MS1 run on tetragonal LaLiOSe [P4/nmm, No. 129] finished: calculated direct gap E_g,dir = 3.388 eV
HISS run on Pb3SnS4 [P4/mmm] finished: calculated direct gap E_g,dir = 0.363 eV
HSE run on zinc-blende ZnSe [F-43m], +1.12% shear strain between [110] and [001] finished: calculated direct gap E_g,dir = 2.401 eV [experiment: unstrained ZnSe (F-43m): band gap = 2.58 eV (298 K, direct)]
mBEEF run on monoclinic ordered SrTa0.5Nb0.5F7 [Pm, No. 6], -0.75% isotropic strain within the (001) plane finished: calculated direct gap E_g,dir = 5.443 eV
DFT-LDA run on Li2MgCdAs2 [P-4m2], on the lattice of Li2MgCdP2 finished: calculated direct gap E_g,dir = 0.988 eV
HISS+SOC run on triclinic SnGe2S5Te [P1, No. 1], in the Hf2SnS5Te lattice finished: calculated direct gap E_g,dir = 1.232 eV
GW (G0W0 from r2SCAN) run on MgZnO2 [R3m], +3.6% biaxial strain in the (10-10) plane, other dimensions held finished: calculated direct gap E_g,dir = 3.315 eV [experiment: MgZnO2 (alloy, P63mc): band gap = 4.5 eV (film)]
HSE run on monoclinic ordered In0.5Ga0.25Al0.25P [Pm, No. 6], uniaxial [010] strain of -2% finished: calculated direct gap E_g,dir = 1.744 eV, strain energy per atom = 3.327 meV/atom, uniaxial stress (tension positive) = -2.332 GPa
MN15 run on cubic KCs2P [Fm-3m, No. 225] finished: calculated direct gap E_g,dir = 2.461 eV
HSE run on HfOTe [P4/nmm] finished: calculated direct gap E_g,dir = 1.960 eV
HLE16 run on monoclinic aluminum selenide [Cc, No. 9], +2% (001) biaxial strain, out-of-plane dimension fixed finished: calculated direct gap E_g,dir = 2.359 eV [experiment: unstrained Al2Se3 (α, monoclinic, Cc): band gap = 3.1 eV]
r²SCAN run on trigonal MgBeZnSe3 [P3m1, No. 156], shear strain of +1.2% between the [1-100] and [0001] directions finished: calculated direct gap E_g,dir = 2.745 eV
MN15-L run on monoclinic ordered MgHf0.5Ti0.5N2 [P2/m, No. 10], uniaxial [001] strain of +1.5% finished: calculated direct gap E_g,dir = 1.184 eV
HSE run on tetragonal CsHSe [I4mm, No. 107] finished: calculated direct gap E_g,dir = 3.536 eV
HSE run on rhombohedral LuSc3O6 [R3, No. 146] finished: calculated direct gap E_g,dir = 6.292 eV
DFT-LDA run on trigonal NaSrInF6 [P312, No. 149], in the NaSrGaF6 lattice finished: calculated direct gap E_g,dir = 5.866 eV
HSE06+D3(BJ) run on monoclinic HfSnPt2Se8 [P2/m, No. 10], uniaxial [100] strain of -2.4% finished: calculated direct gap E_g,dir = 1.016 eV, strain energy per atom = 4.091 meV/atom, uniaxial stress (tension positive) = -2.465 GPa
MS2 run on cristobalite-like boron phosphate, pressure: 8 GPa finished: calculated direct gap E_g,dir = 8.991 eV
HSE run on orthorhombic ordered In0.5Ga0.5P0.5As0.5 [Pmm2, No. 25], uniaxially strained by -3.6% along [001], zero transverse strain finished: calculated direct gap E_g,dir = 1.386 eV
WC run on LiF [Fm-3m], -0.8% biaxial strain in the (110) plane finished: calculated direct gap E_g,dir = 9.155 eV [experiment: unstrained LiF (Fm-3m): band gap = 13.6 eV (direct, at zone centre)]
GGA-PBEsol run on rhombohedral LiSbTe2 [R-3m, No. 166] finished: calculated direct gap E_g,dir = 0.718 eV
r²SCAN run on tetragonal Cs2SbOF5 [I4mm, No. 107], in the Cs2BiOF5 lattice finished: calculated direct gap E_g,dir = 3.962 eV
DD-r2SCANH run on trigonal Sn2GeS3Se3 [P3m1, No. 156] finished: calculated direct gap E_g,dir = 1.502 eV
DFT-LDA run on 3R-molybdenum diselenide [R3m, No. 160], uniaxial [1-100] strain of +1.5% finished: calculated direct gap E_g,dir = 1.498 eV [experiment: unstrained MoSe2 (2H, P63/mmc): smallest direct gap = 1.6 eV]
HSE run on cubic cadmium oxide [Pm-3n, No. 223] finished: calculated direct gap E_g,dir = 1.527 eV [experiment: CdO (Fm-3m): smallest direct gap = 2.3 eV (approximate)]
MVS run on tetragonal CuCd2GaS4 [I-4, No. 82] finished: calculated direct gap E_g,dir = 1.461 eV
MS2 run on rhombohedral Na4ZnAs2 [R-3m, No. 166] finished: calculated direct gap E_g,dir = 1.045 eV
TPSSh run on rhombohedral ordered AlAs0.5Sb0.5 [R3m, No. 160], uniaxial [0001] strain of +3% finished: calculated direct gap E_g,dir = 1.081 eV
r²SCAN run on trigonal InAl5As3P3 [P3m1, No. 156] finished: calculated direct gap E_g,dir = 1.762 eV
M11 run on GeSi3 [P-3m1] finished: calculated direct gap E_g,dir = 5.175 eV
HSE06+D3(BJ) run on trigonal Mg2SCl2 [P-3m1, No. 164] finished: calculated direct gap E_g,dir = 5.632 eV
LDA (VWN) run on monoclinic NaPS2 [C2/c, No. 15] finished: calculated direct gap E_g,dir = 1.222 eV